aragonite (CaCO3) was studied in HSEsol, where its formation energy equals -2.41 eV per atom. Experimentally, it has a formation enthalpy of -1207 kJ/mol (BaCO3 type, 298 K).

B2 RhHf was studied in optB88-vdW, where its magnetic moment equals 0.00 μB per atom.

triclinic YbNaP2S6 (P-1) was studied in HSE06+D3, where its magnetic moment equals 0.10 μB per atom.

Within r²SCAN+rVV10, monoclinic Nb3Se5Cl7 (P21/m) is found to have a calculated least direct gap of 1.29 eV. When Nb3Se5Cl7 (P21/m) is measured, the band gap is 1.49 eV (monoclinic, 300 K).

Cs2HgSe2 (Pbam) was studied in BEEF-vdW, where its calculated least direct gap equals 1.78 eV. In the lab, Cs2HgSe2 (Pbam) shows an optical gap of 2.9 eV (powder, diffuse reflectance onset).

monoclinic Nb2K3AsSe11 (Cc) (based on the r²SCAN-rVV10 crystal structure) was studied in B3LYP, where its calculated least direct gap equals 2.41 eV.

C15 Bi2Cs was studied in MS2, where its lattice constant a equals 9.636 Å. Experimentally, it has a = 9.746 Å (C15).

bcc Cr was studied in rVV10, where its longitudinal speed of sound equals 7.27 km/s, its transverse speed of sound equals 4.21 km/s and its Debye temperature equals 606 K. As measured, it has a longitudinal speed of sound of 6.608 km/s (293 K), a transverse speed of sound of 4005 m/s (293 K) and a Debye temperature of 600 K (calorimetric).

Within r²SCAN+D4, Heusler SnNbNi2 is found to have a longitudinal speed of sound of 5.21 km/s, a transverse speed of sound of 2.26 km/s and a Debye temperature of 303 K. As measured, it has a Debye temperature of 206 K (Heusler).

EuIrGe3 (I4mm) was studied in B3LYP, where its spin moment of Eu equals 6.89 μB.

K2ReH9 (P-62m) was studied in vdW-DF2, where its formation energy equals -0.28 eV per atom.

Within vdW-DF3-opt2, beta-AlK3F6 is found to have a lattice constant a of 13.264 Å and a lattice constant c of 8.574 Å.

CuN3 (I41/a) was studied in r²SCAN+D3, where its formation energy equals 0.59 eV per atom. When it is measured, the formation enthalpy is 66.7 kcal/mol, or 0.723 eV/atom (298 K).

zinc-blende BeS (F-43m) was studied in revTPSS, where its volume equals 14.5 Å³ per atom.

AlNb4C3 MAX phase was studied in r²SCAN+D4, where its bulk modulus equals 230 GPa.

marcasite-type RuSb2 was studied in DFT-PBE, where its volume equals 21.9 Å³ per atom. As measured, RuSb2 (Pnnm) has a volume of 21.05 Å³/atom (diffraction).